| compound | space group | case | expt. | method | remark | result |
|---|---|---|---|---|---|---|
| Mg5Ge | R32 | - | - | SevenNet-l3i5 (machine-learned potential) | - | ΔEf -0.02 eV atom⁻¹ |
| Br4CdCl2Ge | - | 2D form | - | DFT-r2SCAN | - | theoretical bandgap energy 2.22 eV |
| BaSrHfSnO6 | P2/m | - | - | DFT-r2SCAN | doubtful | hole eff. mass (directional harmonic avg.) 1.176 m_0 |
| B2 ruthenium aluminide | Pm-3m | neutral nitrogen interstitial (N(i)), Ru-rich case, periodic cell with 32 atoms | - | DFT (LDA) | doubtful: it includes the strain energy of another functional's geometry | defect formation enthalpy ΔHf -0.45 eV |
| SnGeHfSiO8 | Imm2 | - | - | DFT-r2SCAN | - | ΔH_mix relative to SnGeSi2O8 (Imm2) and SnGeHf2O8 (Imm2) 37.63 meV per atom |
| Cs2SnBr2I4 | I4/mmm | (101) surface, 13.6 Å film | - | DFT-PBE | - | conduction band minimum below the vacuum level 5.03 eV |
| Al7P2As5 | R3m | S substituting for As (site 4 of 5), 1 in 15 | - | DFT-r2SCAN | - | substitution energy 0.45 eV |
| BaKRbSr5 | Amm2 | - | - | DFT (LDA) | - | ΔEf 0.12 eV atom⁻¹ |
| manganese phosphorus triselenide | C2/m | 2D form, 1L nanosheet | - | rVV10 | not the ground state | average nearest-neighbor distance ⟨dNN⟩ 2.340 angstrom; distance between the outermost atomic planes 3.443 angstrom; lattice constant a 6.422 angstrom |
| Fe2Mn | P-3m1 | (0001) face, t_film = 4.8 Å | - | DFT-PBEsol | - | magnetic moment 1.52 μB/atom |
| CN3Nb4 | Pm-3m | - | - | DFT-PBE | doubtful: the cell and its end members may not have kept one structure | ΔH_mix relative to NbC (Fm-3m) and NbN (Fm-3m) -2.190 meV per atom |
| AlAsC2Ti4 | P-6m2 | neutral aluminum-on-arsenic antisite (AlAs), 32-atom supercell | - | DFT-r2SCAN | - | average outward displacement of the defect's nearest neighbors 0.068 angstrom; displacement d_max of the most displaced host atom 0.081 angstrom |
| β-iron monoboride | Pnma | (010) face, t_film = 8.8 Å | - | DFT-PBEsol | - | average nearest-neighbor distance ⟨dNN⟩ 1.928 angstrom; extent of the slab's atomic coordinates along the surface normal 7.301 angstrom; min. internuclear distance 1.766 angstrom |
| Si2CGe | R3m | - | - | GFN1-xTB (tight binding) | doubtful: it relaxed to a cell whose proportions differ from the given one's by over 8% | D(E) averaged from about 0.4 eV below to about 0.4 eV above EF 0.115 states/eV per atom |
| cubic sodium bismuthide | - | (110) face, t_film = 8.1 Å | Na3Bi (6-layer polytype, P63/mmc): band gap 0.07 eV (film, 4 layers, 4.5 K, scanning tunnelling spectroscopy) | DFT-HSE06 | - | theoretical bandgap energy 0.00 eV |
| Sr2PbO4-type cadmium stannate | - | (010) face, t_film = 14.9 Å | - | DFT (LDA) | - | conduction band minimum below the vacuum level 5.71 eV |
| Cd4SSe3 | P-43m | - | - | DFT-PBEsol | - | ΔH_mix relative to CdS (F-43m) and CdSe (F-43m) 4.109 meV per atom |
| HfSSe | Cm | - | - | GLLB-SC | doubtful | electron effective mass m* 0.59 m_0 |
| GeO4Si | C2221 | - | - | DFT-PBEsol | - | ΔEf -2.28 eV atom⁻¹ |
| As2BaCoCu | I-4m2 | (100) face, t_film = 8.3 Å | - | PW91 | - | electron work function 3.47 eV |
| Si7Sn | R3m | neutral tin vacancy defect (VSn), 32-atom supercell | - | vdW-DF | doubtful: the moment doesn't fit the electron count, so bands are partly filled on this k-mesh | net spin magnetization integrated over the cell 0.957 μB; maximum spin magnetic moment on a single atom 0.230 μB |
| AlInN4Sc2 | Pmmm | - | - | DFT-r2SCAN | - | hole eff. mass (directional harmonic avg.) 0.396 m_0; modulus of rigidity (Hill average) 150.6 GPa; Hill Young's modulus EH 365.9 GPa; maximum phonon frequency at Γ (simulation cell) 671.9 cm^-1; ΔH_mix relative to Sc3InN4 (Pmmm) and Al3InN4 (Pmmm) 45.35 meV per atom; Poisson's ratio (Voigt–Reuss–Hill average) 0.214 |
| orthorhombic TlF | Pbcm | sheet, 3 layers | - | rev-vdW-DF2 | - | ionization potential (IP) 5.83 eV |
| Li2O6TiW | R3 | tungsten-site molybdenum (MoW), substitution level 1/4 | - | DFT-PBE | doubtful | substitution energy 0.84 eV |
| AuGe2PtSn6 | P1 | - | - | PET-OMat-S (machine-learned potential) | - | volume per atom 24.0 Å³/atom |
| SSeW | P-3m1 | 2D form, N = 4 layers | - | r2SCAN+rVV10 | - | ionization potential (IP) 4.66 eV |
| Ge5Sn7 | Cm | tin-site arsenic (AsSn) (site 2 of 7), 14.3% As doping | - | DFT-PBEsol | - | D(E) averaged from about 0.4 eV below to about 0.4 eV above EF 0.251 states/eV per atom |
| Mo3Te3Tl | P63/m | (0001) face, t_film = 9.2 Å | - | DFT-PBE | - | conduction band minimum below the vacuum level 4.27 eV |
| GeNiPdSi | Pmc21 | (010) face, t_film = 11.9 Å | - | DFT-r2SCAN | - | D(E) averaged from about 0.2 eV below to about 0.2 eV above EF 0.432 states/eV per atom |
| S2Se2SiSn | Pm | neutral sulfur vacancy defect (VS) (next to 2 Si and 1 Sn), supercell size: 24 atoms, reference: pure elements | - | LAK | doubtful: it includes the strain energy of another functional's geometry | defect formation enthalpy ΔHf 1.26 eV |
| BCo2Fe | Pnma | - | - | DFT-PBEsol | - | D(E) averaged from about 0.4 eV below to about 0.4 eV above EF 0.950 states/eV per atom; DOS spin polarization near EF -49.91 %; maximum spin magnetic moment on a single atom 2.268 μB |
| GaAl2BAs4 | Pm | neutral Ga vacancy, 32-atom cell, from the pure elements | - | rSCAN | doubtful: it includes the strain energy of another functional's geometry | defect formation enthalpy ΔHf 3.33 eV |